Simulation summary

Q: What does r²SCAN give for K2Au2ZrTe4 [C222]?
A: The harmonic average of the effective mass of holes over crystal directions is 0.701 m_e, the modulus of rigidity (Hill average) is 9.83 GPa, the Hill-averaged Young's modulus is 26.09 GPa, the VRH Poisson's ratio is 0.327, the vL (polycrystal) is 2.522 km/s and the transverse wave speed cT in a polycrystalline solid is 1.280 km/s.

Task: estimate the vdW-DF2 result for Mg2CdZnO4 [I-42m].
Answer: harmonic average of the effective mass of holes over crystal directions 0.768 m_e

Task: estimate the r²SCAN result for LiSr4Ta2NbO12 [I4/mmm] (remark: doubtful).
Answer: harmonic average of the effective mass of holes over crystal directions 1.335 m_e

Task: estimate the PBEsol result for GaB2P3 [Imm2].
Answer: harmonic average of the effective mass of holes over crystal directions 0.276 m_e, modulus of rigidity (Hill average) 104.1 GPa, Hill-averaged Young's modulus 247.6 GPa, VRH Poisson's ratio 0.190 and empirically estimated Vickers hardness 15.71 GPa

Task: estimate the HISS result for Cu2MnSiS4 [I-42m].
Answer: harmonic average of the effective mass of holes over crystal directions 0.524 m_e and largest single-site spin moment (m_max) 4.432 μ_B
Measurements on Cu2MnSiS4 (Pmn21) find an ordered moment of 4.1 μB (for Mn, 2 K, neutron powder diffraction).

Task: estimate the r2SCAN+D4 result for a free-standing 2D crystal of InSbS [C2/m] (N = 4 layers).
Answer: harmonic average of the effective mass of holes over crystal directions 5.863 m_e

Q: What does PBEsol give for Cd4Zn6TeS3Se6 [Pm]?
A: The harmonic average of the effective mass of holes over crystal directions is 0.237 m_e and the alloy formation enthalpy from the R3m parent compounds Cd2Zn3S2Se3 and Cd2Zn3Te2Se3 is -7.165 meV per atom.

Q: What does r2SCAN+rVV10 give for MgZnSe2 [Pna21]?
A: The harmonic average of the effective mass of holes over crystal directions is 0.456 m_e.